First-principles data

DFT-PBEsol run on trigonal CTaV (space group P3m1, trigonal), (11-20) slab, film 7.5 angstroms in thickness finished: vacuum work function = 3.62 eV
DFT-r2SCAN run on RhCo, (100) film, about 8 Å thick ({0001} on the underlying hexagonal axes), with Al for the outermost Co (remark: doubtful) finished: vacuum work function = 4.87 eV
DFT-PBEsol run on CSi4 (space group C2/m), (010) surface, 5.2 Å film finished: vacuum work function = 4.63 eV
revPBE run on TiSSe, neutral S-on-Se antisite in a sheet, 36-atom cell (remark: doubtful) finished: vacuum work function = 5.33 eV
DFT (LDA) run on Mn2ZnAl (space group P4/mmm), (110) surface, 5.7 Å film finished: vacuum work function = 4.42 eV
DFT-PBEsol run on Ti2CrN3 (space group Immm), (010) surface, 8.4 Å film finished: vacuum work function = 3.48 eV
PBE+D3(BJ) run on monoclinic Pt2SSe3 (space group P2/m, monoclinic), free-standing 2D crystal, 2-layer-thick film finished: vacuum work function = 4.64 eV
DFT-PBE run on monoclinic ReSi4V (space group C2/m, monoclinic), (100) slab, film 15.3 angstroms in thickness finished: vacuum work function = 4.37 eV
WC run on nickel oxide, (001) thin film, t ≈ 8 Å, outermost Ni atoms replaced with Cd finished: vacuum work function = 4.01 eV
optB88-vdW run on MoSn2 (space group P6222), (0001) surface, 7.4 Å film finished: vacuum work function = 4.41 eV
rev-vdW-DF2 run on monoclinic manganese phosphorus trisulfide (space group C2/m, monoclinic), free-standing 2D crystal, 2-layer-thick film (remark: not the ground state) finished: vacuum work function = 5.42 eV [observed: MnPS3 (layered MPS3 structure, C2/m): work function = 5.45 eV (few layers, 13 layers, (001) face, ARPES secondary electron cutoff)]
DFT (LDA) run on AuPt, (110) thin film, t ≈ 8 Å, outermost Au atoms replaced with Li finished: vacuum work function = 4.29 eV
DFT (LDA) run on Mo3S4Se2, As_S (site 4 of 4) in a sheet, site fraction 1/12 (remark: doubtful) finished: vacuum work function = 6.18 eV
DFT (LDA) run on purple gold (AuAl2), (111) slab, film 6.9 angstroms in thickness finished: vacuum work function = 4.55 eV
DFT-PBE run on rock-salt InN (space group Fm-3m), (110) surface, 6.7 Å film finished: vacuum work function = 4.55 eV
rev-vdW-DF2 run on AlIr, (110) thin film, t ≈ 11 Å, outermost Al atoms replaced with W finished: vacuum work function = 5.20 eV
DFT-PBE run on orthorhombic Ge2PdPt (space group Pmn2_1, orthorhombic), (100) slab, film 5.5 angstroms in thickness finished: vacuum work function = 4.54 eV
optB86b-vdW run on monoclinic IrPtSi2 (space group P2_1/m, monoclinic), (001) slab, film 12.2 angstroms in thickness finished: vacuum work function = 4.83 eV
DFT-PBE run on CuMnSe2 (space group R-3m), (11-20) surface, 5.6 Å film finished: vacuum work function = 4.44 eV
DFT-PBEsol run on B1 zirconium nitride, (110) slab, film 6.4 angstroms in thickness finished: vacuum work function = 3.03 eV [observed: ZrN (Fm-3m): work function = 3.9 eV]
DFT (LDA) run on tetragonal Al2Ga (space group I4/mmm, tetragonal), (001) slab, film 5.9 angstroms in thickness finished: vacuum work function = 4.28 eV
DFT-PBE run on rhombohedral Al3Cu (space group R-3m, rhombohedral), (11-20) slab, film 4.3 angstroms in thickness finished: vacuum work function = 4.44 eV
AM05 run on monoclinic Co3Fe (space group C2/c, monoclinic), (001) slab, film 4.0 angstroms in thickness finished: vacuum work function = 4.83 eV
rev-vdW-DF2 run on tetragonal AsLiMg (space group P4/nmm, tetragonal), (100) slab, film 5.9 angstroms in thickness finished: vacuum work function = 4.10 eV